Calculated properties

FeCoPd [I4mm]
functional: revTPSS
net spin moment: 1.68 μB/atom

MgHg2Zn5Te8 [P3m1]
functional: GGA-PBEsol
remark: doubtful: it includes the strain energy of another functional's geometry
formation energy from the elements: -0.35 eV atom⁻¹

ZnGeN2 (zinc germanium dinitride) [P-6m2]
functional: MACE-MPA-0 (machine-learned potential)
remark: doubtful: it includes the strain energy of another functional's geometry
formation energy from the elements: 0.67 eV atom⁻¹

Co4AgCu3 [I4/mmm]
functional: SevenNet-l3i5 (machine-learned potential)
cell volume per atom: 12.3 Å³ per atom

cubic strontium difluoride [Fm-3m], +1.6% biaxial strain in the (110) plane
functional: PBE+D3(BJ)
remark: doubtful
directionally averaged hole effective mass (harmonic mean): 2.165 m0

SnHgZnO3 [Cm], at 8 GPa
functional: RPBE
cell volume per atom: 13.5 Å³ per atom

TaWN2 [P3m1], +1% biaxial strain in the (11-20) plane
functional: PET-OMat-S (machine-learned potential)
strain energy: 2.577 meV atom⁻¹
mean biaxial stress (tension positive): 3.503 GPa

InGaTe2 [I222], +2% biaxial strain in the (010) plane
functional: r²SCAN+SOC
strain energy: 3.427 meV atom⁻¹
mean biaxial stress (tension positive): 0.854 GPa

Nb3V3S8 [Pm], +2.4% biaxial strain in the (100) plane, other dimensions held
functional: GGA-PBEsol
mean NN distance: 2.391 Å
d_min(S–first shell): 2.342 Å
maximum distance from S to its first-shell neighbors: 2.703 Å

MgZn4S4Se [R3m], +4.5% uniaxial strain along [0001], other dimensions held
functional: GGA-PBEsol
directionally averaged hole effective mass (harmonic mean): 0.498 m0
strain energy: 16.54 meV atom⁻¹
σ (uniaxial, tension positive): 5.471 GPa

PbSnO2, freestanding sheet, +0.75% uniaxial strain along a shortest lattice vector
functional: r²SCAN
strain energy: 0.016 meV atom⁻¹
uniaxial stress (tension positive): 0.017 N/m

HfMn6Sn6 [P6/mmm], -1.5% biaxial strain in the (0001) plane
functional: GGA-PBE
density of states N(E) averaged over approximately E_F ± 0.4 eV: 0.535 states/eV per atom
near-E_F spin polarization: -3.47 %
largest atomic spin magnetic moment: 2.320 μB
strain energy: 7.336 meV atom⁻¹
mean biaxial stress (tension positive): -4.559 GPa
measured: unstrained HfMn6Sn6 (P6/mmm): ordered moment = 2.18 μB (powder, for Mn, 2 K, neutron diffraction)

Mo4S3Se2Te3 [Pm], +3% biaxial strain in the (001) plane
functional: PET-OMAD-S+D3(BJ) (machine-learned potential)
cell volume per atom: 20.2 Å³ per atom

InGaSeTe [P-3m1], +2% biaxial strain in the (0001) plane
functional: r²SCAN+rVV10
cell volume per atom: 30.8 Å³ per atom

VNbN2 [P321]
functional: MACE-MPA-0 (machine-learned potential)
bulk modulus: 275 GPa

Nb5Ti3N8 [P2/m], -3% uniaxial strain along [010], other dimensions held
functional: GGA-PBEsol
strain energy: 15.91 meV atom⁻¹
σ (uniaxial, tension positive): -17.08 GPa

ordered AlAs0.5Sb0.5 [P-4m2]
functional: LDA
cell volume per atom: 25.3 Å³ per atom

YNbO4 (yttrium orthoniobate) [P2/c], -0.75% biaxial strain in the (010) plane
functional: PET-OMat-S+D3(BJ) (machine-learned potential)
cell volume per atom: 12.3 Å³ per atom
measured: unstrained YNbO4 (C2/c): volume = 12.36 Å³/atom (diffraction)

VWCP [R3m]
functional: PET-OMAD-S (machine-learned potential)
remark: without LO-TO splitting
highest-frequency Γ mode without LO–TO splitting: 712 1/cm

ordered GeS1.5Se0.5 [P3m1]
functional: LDA
cell volume per atom: 19.3 Å³ per atom

MnFe2CoGe2 [P3m1]
functional: GGA-PBEsol
net spin moment: 0.67 μB/atom

SmY [P63/mmc]
functional: PW91
remark: not the ground state
net spin moment: 3.31 μB/atom

RbOH (rubidium hydroxide) [P21/m]
functional: B3LYP
calculated direct band gap: 4.933 eV

6H-perovskite Ba3CoSb2O9
functional: PBE+U
formation energy from the elements: -2.46 eV atom⁻¹